{"formula": "Fe₂Co₂PtNi", "sg": "Amm2, orthorhombic", "case": "+1% biaxial strain in the (001) plane", "xc": "DFT (PBE)", "net moment [μB/atom]": 1.68}
{"formula": "ZnCuIn₄O₈", "sg": "F4̄3m, cubic", "xc": "DFT (PBE)", "net moment [μB/atom]": 0.07}
{"formula": "Cu₂CdGeO₄", "sg": "P3̄m1, trigonal", "case": "on the lattice of Cu2PbGeO4", "xc": "DFT (PBEsol)", "net moment [μB/atom]": 0.09}
{"formula": "Cs₂TlNiF₆", "sg": "Fm3̄m, cubic", "xc": "DFT-LDA", "net moment [μB/atom]": 0.10}
{"formula": "TiVO₄", "sg": "Cmmm, orthorhombic", "case": "+0.8% biaxial strain in the (100) plane", "xc": "DFT (PBE)", "net moment [μB/atom]": 0.17}
{"formula": "Li₄CoO₃", "sg": "Cc, monoclinic", "xc": "PBE+U", "net moment [μB/atom]": 0.38}
{"formula": "LuPrSn₆", "sg": "P4/mmm, tetragonal", "case": "+0.8% biaxial strain in the (001) plane", "xc": "DFT (PBE)", "net moment [μB/atom]": 0.31}
{"formula": "gamma′-Ni₄N", "xc": "LDA (VWN)", "net moment [μB/atom]": 0.24}
{"formula": "Fe2RhCo", "sg": "Cmcm", "case": "+3% biaxial strain in the (001) plane, other dimensions held", "xc": "DFT (PBE)", "net moment [μB/atom]": 2.18}
{"formula": "HfVS4", "sg": "C2/m", "case": "spins alternating (110) planes", "xc": "PBE+D3(BJ)", "net moment [μB/atom]": 0.00}
{"formula": "GaVCSi", "sg": "P3m1, trigonal", "xc": "DFT (PBE)", "net moment [μB/atom]": 0.12}
{"formula": "Fe₇Co₅Ni₂", "sg": "P2/m, monoclinic", "case": "+1% uniaxial strain along [001]", "xc": "DFT (PBEsol)", "net moment [μB/atom]": 2.06}
{"formula": "cubic pyrochlore Cd₂Re₂O₇", "xc": "DFT (PBEsol)", "net moment [μB/atom]": 0.09}
{"formula": "NiAs-type CrTe", "case": "spins ferromagnetic", "xc": "hybrid DFT (HSE06)", "net moment [μB/atom]": 2.00, "expt.": "CrTe (P63/mmc): saturation moment per atom = 1.25 μB (0 K)"}
{"formula": "CdBeTiPb₂", "sg": "P4/nmm, tetragonal", "xc": "r2SCAN+rVV10", "remark": "doubtful", "net moment [μB/atom]": 0.24}
{"formula": "BeFeNi₂", "sg": "P4/mmm, tetragonal", "case": "+2.25% biaxial strain in the (001) plane", "xc": "DFT-LDA", "net moment [μB/atom]": 0.78}
{"formula": "Ru₇Co", "sg": "Pmmm, orthorhombic", "case": "+1.6% biaxial strain in the (001) plane", "xc": "DFT (PBE)", "net moment [μB/atom]": 0.16}
{"formula": "Pb₂FeNbO₆", "sg": "Amm2, orthorhombic", "xc": "rSCAN", "net moment [μB/atom]": 0.49}
{"formula": "LiMoPO5", "sg": "Pnma", "case": "+0.5% biaxial strain in the (100) plane", "xc": "DFT-LDA", "net moment [μB/atom]": 0.20}
{"formula": "Fe", "sg": "Im3̄m, cubic", "case": "-1.6% biaxial strain in the (001) plane", "xc": "DFT (PBE)", "net moment [μB/atom]": 2.08, "expt.": "unstrained Fe (Im-3m): saturation moment per atom = 2.22 μB (magnetization)"}
{"formula": "ScCo₂", "sg": "Fd3̄m, cubic", "xc": "DFT (PBE)", "net moment [μB/atom]": 0.58}
{"formula": "YCrO₄", "sg": "I4₁/a, tetragonal", "case": "+2% biaxial strain in the (001) plane", "xc": "DFT (PBE)", "net moment [μB/atom]": 0.17}
{"formula": "SrV₂Al₂O₇", "sg": "P1, triclinic", "xc": "PBE+U", "net moment [μB/atom]": 0.33}
{"formula": "ZnFeSe2", "sg": "P-4m2", "case": "+2% uniaxial strain along [001]", "xc": "rev-vdW-DF2", "net moment [μB/atom]": 0.00}
{"formula": "hollandite-type MnO₂", "case": "spins alternating (001) planes", "xc": "DFT (PBE)", "net moment [μB/atom]": 0.00}
{"formula": "Co₃Pt₂Cu₃", "sg": "P4̄m2, tetragonal", "xc": "DFT (PBE)", "net moment [μB/atom]": 0.75}
{"formula": "Cu3Au-type MnPt₃", "xc": "DFT (r2SCAN)", "net moment [μB/atom]": 1.16, "expt.": "saturation moment per atom = 1.03 μB (Cu3Au type, 77 K)"}
{"formula": "antiperovskite Mn3PdN", "sg": "Pm-3m", "xc": "DFT (PBE)", "remark": "not the ground state", "net moment [μB/atom]": 1.79}
{"formula": "RuCoSnAl", "sg": "P4mm", "xc": "DFT (PBE)", "net moment [μB/atom]": 0.10}
{"formula": "Fe2Co3Pt3", "sg": "P-4m2", "case": "+4.5% shear strain between [001] and [100]", "xc": "DFT (PBE)", "net moment [μB/atom]": 1.48}
{"formula": "Co3Ni4Cu", "sg": "P3m1", "xc": "DFT (PBEsol)", "net moment [μB/atom]": 0.94}
{"formula": "B1 CrN", "xc": "DFT (r2SCAN)", "remark": "not the ground state", "net moment [μB/atom]": 1.42}